PBE+D3 predicts that cubic Laves phase lanthanum dialuminide (space group Fd-3m) has a lattice constant a of 8.038 Å. In experiments on LaAl2 (Fd-3m), a = 8.12 Å (Cu2Mg type (C15)). r2SCAN+rVV10 predicts that wurtzite indium(III) nitride (space group P6_3mc) has a lattice constant a of 3.538 Å and a lattice constant c of 5.706 Å. Experimentally, it has a = 3.54, c = 5.7 Å. PBE gives LuCo3B2 (space group P6/mmm) a lattice constant a of 4.949 Å and a lattice constant c of 3.010 Å. Experiment gives LuCo3B2 (P6/mmm) a = 4.959, c = 3.035 Å (298 K). LDA predicts that HoAu2 (space group I4/mmm) has a lattice constant a of 3.624 Å and a lattice constant c of 8.799 Å. As measured, it has a = 3.677, c = 8.942 Å (diffraction). HSE06+D3 gives palladium thiophosphate (Pd3P2S8) (space group P-3m1) a lattice constant a of 6.757 Å and a lattice constant c of 7.164 Å. Experiment gives Pd3P2S8 (P-3m1) a = 6.836, c = 7.239 Å (diffraction). SCAN predicts that B2 ScRh (space group Pm-3m) has a lattice constant a of 3.198 Å. As measured, it has a = 3.206 Å (experimental lattice constant quoted from earlier work). OFR2 predicts that cubic GaV4Se8 has a lattice constant a of 10.100 Å. In the lab, it shows a = 10.135 Å (diffraction). PBE predicts that Pt2Si (space group I4/mmm) has a lattice constant a of 3.972 Å and a lattice constant c of 6.009 Å. Measurements on Pt2Si (I4/mmm) find a = 3.93, c = 5.92 Å (ZrH2 type). BEEF-vdW gives Y3Ga5O12 (space group Ia-3d) a lattice constant a of 12.460 Å. Experiment gives it a = 12.273 Å. vdW-DF2 predicts that ferroelectric lithium tantalate has a lattice constant a of 5.237 Å and a lattice constant c of 14.123 Å. In experiments on it, a = 5.154, c = 13.781 Å (298 K, melt Ta/Li ratio 0.95). PBEsol gives gamma-silicon nitride (space group Fd-3m) a lattice constant a of 7.744 Å. Measurements on it find a = 7.738 Å (cubic spinel (gamma), powder, quoted from earlier experiment). HSEsol predicts that LaVI5O16 (space group P2_1/c) has a lattice constant a of 7.376 Å, a lattice constant b of 17.875 Å, a lattice constant c of 12.527 Å and a cell angle β of 124.15 degrees. BEEF-vdW predicts that Ni4B3 (space group Pnma) has a lattice constant a of 12.032 Å, a lattice constant b of 2.999 Å and a lattice constant c of 6.622 Å. When it is measured, a = 11.954, b = 2.982, c = 6.568 Å (diffraction, on the paper's own axes). r2SCAN0 predicts that tetradymite-type Sb2Te2Se has a lattice constant a of 4.187 Å and a lattice constant c of 31.539 Å. In experiments on it, a = 4.178, c = 29.896 Å (rhombohedral tetradymite, 300 K, hexagonal setting, powder XRD). vdW-DF-cx predicts that 1T-titanium(IV) sulfide has a lattice constant a of 3.366 Å and a lattice constant c of 5.606 Å. In experiments on it, a = 3.408, c = 5.699 Å (hexagonal layered, powder). optB86b-vdW gives beta-brass (CuZn) a lattice constant a of 2.937 Å. Experimentally, it has a = 2.94 Å (β', B2, phase below 450 °C).